DFT results

Within DFT-LDA, Bi12SiO20 [I23] is found to have an elastic tensor component C33 of 145 GPa, an elastic tensor component C44 of 29.7 GPa and an elastic tensor component C66 of 29.7 GPa. When Bi12SiO20 (I23) is measured, the C44 is 24.7 GPa (cubic, single crystal, 298 K). diopside (calcium magnesium metasilicate) [No. 15] was studied in DFT-LDA, where its elastic tensor component C33 equals 277 GPa, its elastic tensor component C44 equals 80.6 GPa and its elastic tensor component C66 equals 80.2 GPa. Within r2SCAN meta-GGA, V [Im-3m] is found to have an elastic tensor component C33 of 280 GPa, an elastic tensor component C44 of 16.3 GPa and an elastic tensor component C66 of 16.3 GPa. In experiments on it, the C44 is 42.6 GPa (bcc, 298 K). HoPO₄ (holmium phosphate) [No. 141] was studied in RPBE, where its elastic tensor component C33 equals 338 GPa, its elastic tensor component C44 equals 66.4 GPa and its elastic tensor component C66 equals 19.6 GPa. Ti₂GeC MAX phase [No. 194] was studied in r²SCAN+D3, where its elastic tensor component C33 equals 328 GPa, its elastic tensor component C44 equals 133 GPa and its elastic tensor component C66 equals 115 GPa. perovskite sodium manganese trifluoride was studied in HSE06 hybrid DFT, where its elastic tensor component C33 equals 95.5 GPa, its elastic tensor component C44 equals 23.1 GPa and its elastic tensor component C66 equals 27.1 GPa. NaMgF₃ (sodium magnesium fluoride) [No. 62] was studied in rev-vdW-DF2, where its elastic tensor component C33 equals 119 GPa, its elastic tensor component C44 equals 39.1 GPa and its elastic tensor component C66 equals 44.3 GPa. Within r²SCAN+D3, CaTiSiO5 [C2/c] is found to have an elastic tensor component C33 of 260 GPa, an elastic tensor component C44 of 51.6 GPa and an elastic tensor component C66 of 69.4 GPa. Within BEEF-vdW, δ-molybdenum mononitride [No. 186] is found to have an elastic tensor component C33 of 700 GPa, an elastic tensor component C44 of 240 GPa and an elastic tensor component C66 of 169 GPa. KPb₂Cl₅ (potassium lead chloride) [No. 14] was studied in r²SCAN+rVV10 (remark: it relaxed far from the starting structure), where its elastic tensor component C33 equals 42.1 GPa, its elastic tensor component C44 equals 13.7 GPa and its elastic tensor component C66 equals 17.8 GPa. CeCoIn5 [P4/mmm] was studied in r²SCAN+D4, where its elastic tensor component C33 equals 132 GPa, its elastic tensor component C44 equals 39.9 GPa and its elastic tensor component C66 equals 45.5 GPa. C (carbon) [No. 227] was studied in LAK, where its elastic tensor component C33 equals 1117 GPa, its elastic tensor component C44 equals 597 GPa and its elastic tensor component C66 equals 597 GPa. In experiments on it, the C44 is 576 GPa (diamond, 300 K). Within DFT (PBE), Ba₂YCu₄O₈ (Y-124) [No. 65] is found to have an elastic tensor component C33 of 170 GPa, an elastic tensor component C44 of 10.8 GPa and an elastic tensor component C66 of 49.0 GPa. L12 trinickel silicide was studied in rVV10, where its elastic tensor component C33 equals 305 GPa, its elastic tensor component C44 equals 129 GPa and its elastic tensor component C66 equals 129 GPa. Within optB86b-vdW, alpha-chromia is found to have an elastic tensor component C33 of 336 GPa, an elastic tensor component C44 of 147 GPa and an elastic tensor component C66 of 87.3 GPa. When Cr2O3 (R-3c) is measured, the C33 is 362 GPa (single crystal) and the C44 is 159 GPa (single crystal). sellaite (magnesium fluoride) was studied in MS2, where its elastic tensor component C33 equals 207 GPa, its elastic tensor component C44 equals 55.9 GPa and its elastic tensor component C66 equals 99.7 GPa. Experiment gives MgF2 (P42/mnm) a C33 of 201 GPa (single crystal), a C44 of 56.4 GPa (tetragonal, single crystal, 298 K) and a C66 of 95.5 GPa (tetragonal, single crystal, 298 K).